DFT results

r2SCAN+D3(BJ) gives Na substituting for Ti in Ti2AlN (space group P63/mmc) (1 in 16) an average DOS within approximately ±0.4 eV of the Fermi level of 0.408 states/eV per atom.

PBEsol predicts that ordered Cd0.8Hg0.2Te0.1S0.3Se0.6 (space group Pm) has a Cd4HgS2Se3–Cd4HgTe2Se3 mixing energy (R3m endmembers as reference) of 2.636 meV/atom.

r2SCAN gives V(O) (q = 0) (site 2 of 3) in Ba2Ir3O8 (space group C2/m) (26 atoms/cell) (remark: doubtful: the average over energy may be far from the value at the Fermi level itself, and can even change the other way) an average DOS within approximately ±0.4 eV of the Fermi level of 0.446 states/eV per atom.

r2SCAN predicts that Br substituting for S in Ti2InS (space group R-3m) (25% Br) has a unit-cell edge length a of 3.456 angstrom, a lattice constant c of 21.28 angstrom, an average bond length at the dopant site (6 nearest neighbors) of 2.528 angstrom and a relative variation of the volume per atom of 3.177 %.

HSE06+D3 predicts that a sheet of ordered MoSe0.5S1.5 (space group Pm) (3L) has a calculated band gap of 1.3 eV. Experimentally, MoSe0.5S1.5 (alloy, P63/mmc) has an optical gap of 1.79 eV (1 layer, photoluminescence).

HSE06+D3 gives a sheet of Sr2SeBr2 (space group R-3m) (2L) a mean NN distance of 3.059 angstrom, a separation of the outermost nuclei along the surface normal of 16.65 angstrom and a mean spacing of neighbouring layers of 9.896 angstrom.

SevenNet-0 (machine-learned potential) gives Se(C) (next to 3 Nb and 3 Ti) in TiNb3C2N2 (space group R3m) (1/8 substitution) a substitution energy E_sub of 1.7 eV.

HISS gives a (001) film of Li2CuSn2 (around 10 Å in thickness) a work function of 4.0 eV.

PBEsol gives ordered Na0.5Li1.5MnBr2Cl2 (space group Pm) an average volume per atom of 22 Å³/atom.

LDA gives Y7Co2Te2 (space group Imm2) (remark: doubtful: it includes the strain energy of another functional's geometry) a formation energy of -0.6 eV/atom.

TASK predicts that CsAcSSe (space group R3m) has a conduction-band effective mass of 0.63 m0.

HSE06 predicts that B(i) (q = 0) in Sc3AlO (space group Pm-3m) (40-atom cell, μi = μi(pure element)) (remark: doubtful: it includes the strain energy of another functional's geometry) has an E_f of 0.3 eV.

mTASK predicts that Tl2CO3 (space group C2/m) has a calculated maximum gap around the Fermi energy of 4.951 eV and a calculated energy of the lowest unoccupied state relative to the highest occupied state of 4.951 eV.

PBEsol gives the (0 0 1) face of BaIn3Bi2 (space group C2/m) (film 7.9 angstroms in thickness) (remark: doubtful) an average DOS within approximately ±0.2 eV of the Fermi level of 0.399 states/eV per atom.

PBEsol gives the (1 1 0) face of Fe2Ge (space group I4/mmm) (film 10.8 angstroms in thickness) an average DOS within approximately ±0.2 eV of the Fermi level of 0.732 states/eV per atom, a spin polarization near the Fermi level of -33.33 % and a largest local magnetic moment (spin contribution) of 2.382 μB.

r2SCAN gives the (001) surface of LiLaGe2 (space group Pnma) (5.4 Å film) a mean NN distance of 2.695 angstrom, a film thickness t from the outermost nuclear positions of 3.880 angstrom and a minimum interatomic distance of 2.578 angstrom.

evGW0@r2SCAN gives In2GaAl3As6 (space group P1) a calculated maximum gap around the Fermi energy of 1.566 eV and a calculated energy of the lowest unoccupied state relative to the highest occupied state of 1.566 eV.

MACE-MPA-0 (machine-learned potential) gives the (100) surface of RuB (space group Immm) (4.3 Å film) a specific surface energy of 2.7 J/m².

PET-MAD-S 1.6 (machine-learned potential) predicts that P substituting for Se (site 6 of 6) in HfZrPtSe6 (space group P3m1) (1 in 24) (remark: doubtful: it includes the strain energy of another functional's geometry) has a substitution energy E_sub of 0.8 eV.

rVV10 gives Ni substituting for As in AsNbO4 (space group P-1) (1 in 6) (remark: doubtful) a calculated maximum gap around the Fermi energy of 1.139 eV.

rVV10 predicts that a sheet of ScInSnF6 (space group P3) (2 layers) has a cleavage energy Ecl of 0.6 J/m².

r2SCAN gives the (010) surface of Mg2Cd2STe3 (space group Cm) (11.1 Å film) an ionisation energy of 5.9 eV.

MACE-MPA-0 (machine-learned potential) predicts that the (010) surface of Nb3AsP2 (space group Fdd2) (14.3 Å film) has a specific surface energy of 1.7 J/m².

vdW-DF2 predicts that the (0 0 1) face of Ag2Cu3Al2 (space group C2/m) (film 20.8 angstroms in thickness) has an average DOS within approximately ±0.2 eV of the Fermi level of 0.281 states/eV per atom.

r2SCAN gives W(Bi) in Pd3Bi2S2 (space group I213) (1/8 substitution) an average DOS within approximately ±0.4 eV of the Fermi level of 0.446 states/eV per atom.

PBEsol+D3(BJ) predicts that ordered InP0.5As0.5 (space group P4/mmm) (remark: doubtful: it includes the strain energy of another functional's geometry) has a formation energy of 0.0 eV/atom.

HSE06 predicts that a neutral Se vacancy (site 3 of 5) in Mg2Cd4SSe5 (space group Pm) (48-atom cell, from the pure elements) has an E_f of 3.2 eV.

r2SCAN predicts that a neutral S vacancy (next to 3 Cd and 1 Zn) in Cd4Zn2S3Te3 (space group P1) (24-atom cell) has a mean outward relaxation of the nearest neighbours around the defect of 0.023 angstrom and a maximum atomic displacement in the host lattice of 0.883 angstrom.

PBEsol predicts that a neutral Zr vacancy (site 2 of 2) in Zr4AuSnC2 (space group P-6m2) (32-atom cell) has an average DOS within approximately ±0.4 eV of the Fermi level of 0.482 states/eV per atom.

r2SCAN gives LuWO4 (space group C2/c) an average volume per atom of 12 Å³/atom.

HSE06 gives the (1 0 0) face of TiCo2NiSi2 (space group Pmn21) (film 5.4 angstroms in thickness) an average DOS within approximately ±0.2 eV of the Fermi level of 0.407 states/eV per atom.

PBEsol gives LaNiAgSi2 (space group P4/nmm) an elastic modulus C33 of 195.5 GPa, an elastic modulus C44 of 86.79 GPa, a Poisson's ratio νH in the Hill approximation of 0.260, a polycrystalline P-wave velocity of 5.570 km/s, a speed of sound (shear waves, polycrystal) of 3.170 km/s and a ΘD (elastic) of 406.1 K.